First-principles data

Calculations on In substituting for Ir (site 3 of 3) in WIr2Co (Amm2) (1 in 16) with LDA yield an electronic density of states near the Fermi level (within about 0.4 eV) of 0.746 states/eV per atom, a spin polarisation in the vicinity of the Fermi level of 0.14 % and a maximum local spin moment of 0.547 Bohr magnetons. Calculations on a zinc dopant on an aluminum site (Zn_{Al}) (site 3 of 4) in trigonal Al9CoMoNb (#149) (1 in every 27 substituted) with HSE03 yield an electronic density of states near the Fermi level (within about 0.4 eV) of 0.475 states/eV per atom. With rMS-RPBEl, we obtain for trigonal C2NbTa2W (#156) an electronic density of states near the Fermi level (within about 0.4 eV) of 0.330 states/eV per atom. With MS-B86bl, we obtain for a (100)-oriented film of AlMg4Pd (about 10 Å thick, with silver in place of the outermost magnesium) (remark: doubtful) an electronic density of states near the Fermi level (within about 0.2 eV) of 0.381 states/eV per atom. Calculations on P substituting for As in AgIn3As2S2 (P-4m2) (1 in 8) with HSE06 (remark: doubtful: it includes the strain energy of another functional's geometry) yield a ΔE_sub of 0.02 eV. Calculations on V substituting for Cr (site 2 of 2) in TiCrN2 (P-3m1) (1 in 12) with PBEsol (remark: not the ground state; doubtful) yield a ΔE_sub of -1.79 eV. With HSE06, we obtain for cubic MoPdTi2 (#225) an electronic density of states near the Fermi level (within about 0.4 eV) of 0.392 states/eV per atom. Calculations on a nickel dopant on a zinc site (Ni_{Zn}) (site 3 of 3) in tetragonal AlCa2Ge3Zn4 (#115) (1 in every 16 substituted) with PBEsol yield an electronic density of states near the Fermi level (within about 0.4 eV) of 0.210 states/eV per atom. With r2SCAN, we obtain for a neutral tantalum vacancy (V_{Ta}) (3-fold site) in trigonal Al2C4Mo3Ta3 (#164) (48-atom supercell) (remark: doubtful: the cells may differ in a second way, such as a distortion that only some of them made, so their differences needn't come from the stated change) a maximum displacement of a host atom from its unrelaxed position of 0.139 angstrom. With r2SCAN, we obtain for PtS (P42/mmc) an average volume per atom of 18.7 Å^3/atom. In the lab, PtS (P42/mmc) shows a volume of 18.36 Å³/atom (diffraction). With PBEsol, we obtain for a (110) film of IrIn2 (about 9 Å thick) a computed bandgap energy of 0.00 eV. Calculations on a chromium dopant on an indium site (Cr_{In}) in cubic In2Pt (#225) (1 in every 16 substituted) with PBEsol (remark: doubtful: a missing or small moment may come from starting with too little spin, or none) yield a ΔE_sub of 2.59 eV. Calculations on tetragonal Hf2O6Ti(001) surface (#136) (9.4-Å-thick slab) with r2SCAN yield an electron affinity of 2.13 eV. With LDA, we obtain for hexagonal AsRhSr (#194) an electronic density of states near the Fermi level (within about 0.2 eV) of 0.871 states/eV per atom. Calculations on orthorhombic Mo8TaW3(001) surface (#71) (14.2-Å-thick slab) with HSE06 (remark: doubtful: it includes the strain energy of another functional's geometry) yield a surface formation energy of 3.82 J/m². Calculations on SnHgSe2 (R3m) with rVV10 yield a bulk modulus K of 21 GPa. Calculations on a silicon dopant on an arsenic site (Si_{As}) (4-fold site) in orthorhombic As2CoLaNi (#67) (1 in every 12 substituted) with LDA (remark: doubtful: it includes the strain energy of another functional's geometry) yield a ΔE_sub of 0.15 eV. With r2SCAN, we obtain for MgRh4Zn2In (P4/mmm) an electronic density of states near the Fermi level (within about 0.4 eV) of 0.480 states/eV per atom. With HSE06, we obtain for a selenium dopant on a carbon site (Se_{C}) in CGaTi2 MAX phase (#194) (1 in every 8 substituted) an electronic density of states near the Fermi level (within about 0.4 eV) of 0.303 states/eV per atom. Calculations on an oxygen dopant on a nitrogen site (O_{N}) (next to 3 Sc and 3 Zr) in rhombohedral N8Sc3Zr5 (#166) (1 in every 16 substituted) with r2SCAN+rVV10 yield an electronic density of states near the Fermi level (within about 0.4 eV) of 0.276 states/eV per atom. Calculations on the neutral nitrogen interstitial (N_{i}) in monoclinic Sc3Zr (#12) (32-atom supercell) with HSE06 yield an electronic density of states near the Fermi level (within about 0.4 eV) of 1.124 states/eV per atom. Calculations on a zinc dopant on a gallium site (Zn_{Ga}) (site 2 of 2) in rhombohedral ordered Ga0.5Al0.5Sb (#160) (1 in every 8 substituted) with MGGAC yield a computed maximum gap around the Fermi energy of 1.531 eV and a computed E_gap (HOMO-LUMO) of 0.000 eV. With AM05, we obtain for hexagonal Al2Pt3Sc (#194) an electronic density of states near the Fermi level (within about 0.4 eV) of 0.301 states/eV per atom. With PBEsol, we obtain for a neutral Sb vacancy (5-fold site) in Sr2CaPd4Sb3 (P-4m2) (30-atom cell, from the pure elements) a formation energy E_f of 2.55 eV. With OFR2, we obtain for a neutral silver antisite on the gold site (Ag_{Au}) (next to 4 Ag and 8 Au) in tetragonal AgAu4 (#139) (25-site supercell, μ_Ag at the Ag-rich limit) (remark: doubtful: it includes the strain energy of another functional's geometry) a formation energy E_f of -0.09 eV. With r2SCAN+SOC, we obtain for a cadmium dopant on a platinum site (Cd_{Pt}) in cubic Cu3Pt (#221) (1 in every 8 substituted) (remark: doubtful: it includes the strain energy of another functional's geometry) a ΔE_sub of 0.56 eV. Calculations on a sulfur dopant on a nitrogen site (S_{N}) (site 2 of 2) in orthorhombic calcium silicon nitride (#33) (1 in every 16 substituted) with SevenNet-0 (machine-learned potential) yield a ΔE_sub of 0.90 eV. With PBEsol+DMFT, we obtain for Ti3FeCoZn (I4/mmm) a largest long-lived d-shell local moment in the paramagnetic state of 0.516 Bohr magnetons, a largest instantaneous d-shell magnetic moment of 1.746 Bohr magnetons and a quasiparticle mass renormalisation of 1.603. With HSE06, we obtain for tetragonal CsCuF3(100) surface (#127) (12.9-Å-thick slab) (remark: doubtful: this k-mesh is coarse for a metal) an electron affinity of 4.25 eV. With MACE-MPA-0+D3(BJ) (machine-learned potential), we obtain for a phosphorus dopant on a selenium site (P_{Se}) in tetragonal CdSSe2Zn2 (#119) (1 in every 10 substituted) a ΔE_sub of 1.27 eV. With rev-vdW-DF2, we obtain for an atomically thin sheet of monoclinic PtS4Se2Sn2 (#8) (layer number N = 1) (remark: doubtful: it includes the strain energy of another functional's geometry) a formation enthalpy of -0.33 eV/atom. With r2SCAN+rVV10+SOC, we obtain for orthorhombic Al5Pd6 (#71) (remark: doubtful: it includes the strain energy of another functional's geometry) a formation enthalpy of -0.81 eV/atom.